Calculated properties

Crystal & Symmetry & System & Functional & Volume [Å³ per atom] & measured \\
\hline
CuLuO$_2$ & R$\bar{3}$m & - & GGA-PBEsol & 14.3 & - \\
CrCsSO$_6$ & P312 & parallel magnetic moments & GAM & 15.0 & - \\
ScSbS & P4/nmm & +3% strain applied along the [001] axis & PET-OMat-S (machine-learned potential) & 22.5 & - \\
ZrAu$_3$NaSe$_2$S$_2$ & Cmm2 & - & vdW-DF-cx & 25.4 & - \\
Ni$_8$Ge & I4/mmm & - & r²SCAN & 10.8 & - \\
ordered PbCdS$_{0.5}$Te$_{1.5}$ & C2/m & - & GGA-PBEsol & 27.9 & - \\
barium erbium nickel oxide BaEr2NiO5 & Immm & - & rigid-ion Morse (force field) & 13.7 & volume 13.47 Å³/atom (294 K, diffraction) \\
InSn$_2$AgTe$_4$ & P2/m & -1.5% (100) biaxial strain & PET-OMAD-S (machine-learned potential) & 27.9 & - \\